Computed values

Calculations on SrV3O7 (space group Pmmn) with DFT-HSE06 yield a volume of 14 Å³/atom. In experiments on it, the volume is 13.43 Å³/atom (225 K, diffraction).
With DFT-HSE06, we obtain for CaSbF5 (space group Pbcm) a calculated band gap of 6.2 eV.
Calculations on the nickel manganese telluride Ni2MnTe3 (space group P2_1/m) with DFT-r2SCAN yield a volume of 23 Å³/atom.
Calculations on the iron nickel antimonide FeNiSb4 (space group P2/m) with DFT-r2SCAN yield a net magnetic moment of 0.0 μB/atom.
Calculations on Hf15SiO32(112) (space group P-4m2) with r2SCAN+rVV10 yield a surface energy of 2.0 J/m2.
Calculations on Na2CuP (space group Cmcm) with r2SCAN+rVV10 yield a calculated band gap of 0.8 eV.
With DFT-r2SCAN, we obtain for Fe4Ni15Rh (space group P4/mmm) a volume of 11 Å³/atom.
With r2SCAN+rVV10, we obtain for Cu2Al2Te3S (space group C2) a shear modulus of 29 GPa and a Young's modulus of 77 GPa.
With DFT-r2SCAN, we obtain for BaAg2In5 (space group Immm) a density of 7.41 g/cm³, an energy above competing phases of 30 meV/atom, a cohesive energy of 2.78 eV/atom and a states at Fermi level of 0.33 per eV per atom.
Calculations on magnesium tin nitride (space group I-42d) with DFT-r2SCAN yield a formation energy of -0.5 eV/atom.
Calculations on the (103) face of titanium tungsten phosphide TiWP2 (space group Imm2) with DFT-r2SCAN yield a surface energy of 2.1 J/m2.
Calculations on the (110) face of Nb8Mn intermetallic (space group I4/mmm) with DFT-r2SCAN yield a work function of 4.5 eV.